DFT results

Formula; Space group; System; Theory; Volume [A^3/atom]; experiment
BaZnW2Te6; P-1, No. 2; -; DFT (r2SCAN); 31.9; -
ReN2 (rhenium dinitride); P21/c, No. 14; -; DFT-PBEsol; 8.8; -
GeSiN2S; P21/c, No. 14; -; r²SCAN+rVV10; 14.4; -
Cu2MoO3; P1, No. 1; -; DFT (r2SCAN); 13.0; -
Ba3Zn3N4; I-43m, No. 217; -; DFT (r2SCAN); 18.3; -
Cu2Ga2O5; Cmc21, No. 36; -; DFT (r2SCAN); 9.7; -
Y2PtP2S; P1, No. 1; -; r²SCAN+rVV10; 19.5; -
SrSnO2; Pbca, No. 61; -; DFT (r2SCAN); 18.6; -
PdGaS3; Pbam, No. 55; -; r²SCAN+rVV10; 20.9; -
Y2Ge3N4; P21/c, No. 14; -; DFT (r2SCAN); 15.3; -
Sc2ZrTaN5; P-1, No. 2; -; DFT (r2SCAN); 12.5; -
Ti2Mo3Al5; Cm, No. 8; -; DFT (r2SCAN); 15.3; -
BiIr2O7; Pmm2, No. 25; -; r²SCAN+rVV10; 11.9; -
Ga3ZrO6; P21/c, No. 14; -; DFT (r2SCAN); 11.2; -
YBi2SbTe6; C2/m, No. 12; -; r²SCAN+rVV10; 35.3; -
rock-salt indium monoarsenide; Fm-3m, No. 225; spin-restricted; r²SCAN+rVV10; 22.6; InAs (F-43m): volume = 27.79 Å³/atom (diffraction)
CoNi2Cu2; R-3m; -; DFT-PBEsol; 10.7; -
Pd9Pb; Cmmm; -; DFT (r2SCAN); 15.7; -
AuIrO4; C2/c, No. 15; -; DFT (r2SCAN); 16.2; -
NiPd6Sn; Fm-3m, No. 225; -; DFT-PBEsol; 14.7; -
ErY3Cu4Ge4; P63mc, No. 186; -; r²SCAN+rVV10; 18.6; -
RbSc2PS2; P-3m1, No. 164; -; r²SCAN+rVV10; 22.2; -
NiCr2ZrO6; Pca21, No. 29; -; r²SCAN+U; 10.1; -
ordered Mg0.25Zn0.75S; R3c, No. 161; -; DFT (r2SCAN); 17.5; -